compound; symmetry; case; method; remark; result; expt.
trigonal Al3NPAs; P3m1, no. 156; -2.4% uniaxial strain along [0001]; HSE06; -; calculated minimum direct band gap 0.305 eV; -
trigonal Hg3S2Se; P3m1, no. 156; at 4 GPa; Stillinger-Weber (force field); -; V/N 24.6 Å³/atom; -
monoclinic GeSi3; C2/m, no. 12; at 4 GPa; GFN1-xTB (tight binding); without LO-TO splitting; maximum zone-center phonon frequency (no LO-TO splitting) 479 cm^-1; Si0.75Ge0.25 (diamond-type random alloy, Fd-3m): highest zone-centre phonon = 502 cm⁻¹ (film, 300 K, Raman scattering)
trigonal InAl2P3; P3m1, no. 156; +2% uniaxial strain along [1-100]; LAK; -; "strain energy 3.409 meV per atom; uniaxial stress (tension positive) 2.446 GPa"; -
tetragonal perovskite strontium hafnium oxide; -; -0.8% biaxial strain in the (001) plane; GGA-PBE; -; "strain energy 1.744 meV per atom; average in-plane stress (tensile positive) -2.446 GPa"; -
hexagonal Ru3Ni; P-6m2, no. 187; +3% biaxial strain in the (0001) plane; PET-OMat-S (machine-learned potential); -; V/N 13.7 Å³/atom; -
MgZnO2; Cm; +1.5% uniaxial strain along [100], other dimensions held; PBE0@PBE; -; calculated minimum direct band gap 4.265 eV; MgZnO2 (alloy, P63mc): band gap = 4.5 eV (film)
hexagonal stannic oxide (SnO2); P6222, no. 180; -; r²SCAN; without LO-TO splitting; maximum zone-center phonon frequency (no LO-TO splitting) 923 cm^-1; SnO2 (rutile, P42/mnm): highest zone-centre phonon = 779.2 cm⁻¹ (powder, Raman)
RhCuCd4; I422; on the lattice of RhAuCd4; GGA-PBEsol; doubtful: the k-mesh, or the interpolation on it, may be too coarse; D(E) averaged from about 0.2 eV below to about 0.2 eV above EF 0.167 states/eV per atom; -
rhombohedral Ag2Cr3SbO8; R-3m, no. 166; -; PBE+U; -; maximum atom-resolved spin moment 3.010 μB; -
cubic MnPb; P213, no. 198; -; rev-vdW-DF2; -; V/N 20.0 Å³/atom; -
Mg4GeSiO8; P3m1; +1.6% uniaxial strain along [0001]; WC; -; orientationally averaged effective hole mass (harmonic average) 3.997 m0; -